r2SCAN predicts that GeMo2N4 (Aea2) has a formation energy per atom of -0.42 eV atom⁻¹.
r²SCAN+rVV10 predicts that NaV3O8 (P21/m) has an average volume per atom of 12.1 A^3/atom.
r²SCAN+rVV10 predicts that Bi2Cu2O5 (Ibam) has a calculated minimum direct band gap of 1.24 eV.
r2SCAN gives O9Si3Sr2Yb (C2/c) a net magnetization of 0.00 Bohr magnetons per atom.
r²SCAN linear response, Monte Carlo gives CoO (C2/m) a linear-response Néel temperature TN of 395 K. In the lab, CoO (Fm-3m) shows a Néel temperature of 291 K (bulk).
r2SCAN gives BaHfWO6 (Cmmm) a density of 5.95 g/cm^3, a signed distance to the hull of all other phases (positive above) of 323 meV per atom and a cohesive energy per atom of 6.57 eV atom⁻¹.
r2SCAN predicts that IrReTi2 (P4/mmm) has a density of 13.23 g/cm^3, a signed distance to the hull of all other phases (positive above) of 23 meV per atom, a cohesive energy per atom of 6.83 eV atom⁻¹ and a total DOS at the Fermi energy of 0.20 per eV per atom.
r²SCAN+U predicts that CdO3V (Imma) has an average volume per atom of 13.3 A^3/atom. Experiment gives CdO3V (Pnma) a volume of 13.39 Å³/atom (diffraction).
r2SCAN predicts that GeNiPd (P-62m) has a net magnetization of 0.00 Bohr magnetons per atom.
r2SCAN gives perovskite NdRhO3 (Pnma) an average volume per atom of 12.2 A^3/atom. When it is measured, the volume is 12.01 Å³/atom (294 K, diffraction).
r2SCAN predicts that AlB2GaO6 (C2/c) has a net magnetization of 0.00 Bohr magnetons per atom.
r2SCAN predicts that CuGaMoO5 (C2/m) has a formation energy per atom of -1.71 eV atom⁻¹.
G₀W₀@HSE06 with spin-orbit coupling gives As2Ge3Se6 (R-3m) an E_inv (G0W0, negative for inverted bands) of 0.68 eV, a class margin from G₀W₀ quasiparticle energies of 0.68 eV and a persistent inversion energy in the single-shot GW approximation of 0.68 eV.
r²SCAN+U predicts that Al6Ni2O11 (P1) has a net magnetization of 0.00 Bohr magnetons per atom.
r²SCAN+U predicts that MnNiO6Ti2 (R3) has a density of 4.83 g/cm^3 and a signed distance to the hull of all other phases (positive above) of 4 meV per atom.
r2SCAN gives IrPSb (Pbca) an average volume per atom of 18.5 A^3/atom.
r²SCAN+rVV10 predicts that Sn2Sr (R-3m) has a modulus of elasticity in shear of 25 GPa and an E of 62 GPa.
HSE06 predicts that MgBe3O4 (P1) has a calculated Eg of 6.49 eV.
r2SCAN gives As5Ba2La2Nb (P-1) a calculated minimum direct band gap of 0.45 eV.
r²SCAN+rVV10 gives AsLiMoS (P6_3mc) a bulk modulus K of 85 GPa.
r2SCAN gives Ca7Ni13 (P-6m2) a density of 5.49 g/cm^3, a signed distance to the hull of all other phases (positive above) of 23 meV per atom, a cohesive energy per atom of 3.85 eV atom⁻¹ and a total DOS at the Fermi energy of 0.59 per eV per atom.
r2SCAN predicts that Cr3NiZr2 (Cmcm) has a net magnetization of 0.39 Bohr magnetons per atom.
r²SCAN+rVV10 predicts that Ge2P4Si (R-3) has an average volume per atom of 18.3 A^3/atom.
r2SCAN gives AlCrO2 (R-3m) a formation energy per atom of -2.43 eV atom⁻¹.
r2SCAN gives the (11-20) surface of Sc2Fe9Ga4Si2 (R-3m) a surface energy γ of 2.01 J/m².
r²SCAN+U gives Ca3Cr4O8Sr (P4/mmm) a site magnetic moment (max.) of 2.76 μB, a saturation magnetic polarisation Js of 0.00 T and an energy by which FM order is favored over the best competing order of -346 meV per magnetic atom.
r2SCAN gives Mn2Co3Ga (R-3m) an average volume per atom of 12.9 A^3/atom.
r²SCAN+U predicts that Fe2O6PbTe (Cmc2_1) has a density of 6.75 g/cm^3 and a signed distance to the hull of all other phases (positive above) of 59 meV per atom.
r²SCAN+rVV10 gives Al2Be9C7Si (R3m) an average volume per atom of 8.0 A^3/atom.
r2SCAN predicts that the (10-10) surface of KLi3S2 (P-3m1) (remark: perhaps lowered by a distortion) has a surface energy γ of 0.49 J/m².
r2SCAN predicts that HfPtSe6Te (P1) has an average volume per atom of 28.8 A^3/atom.
r2SCAN gives K2Po4Rb2Zr (Pmmn) an average volume per atom of 47.7 A^3/atom.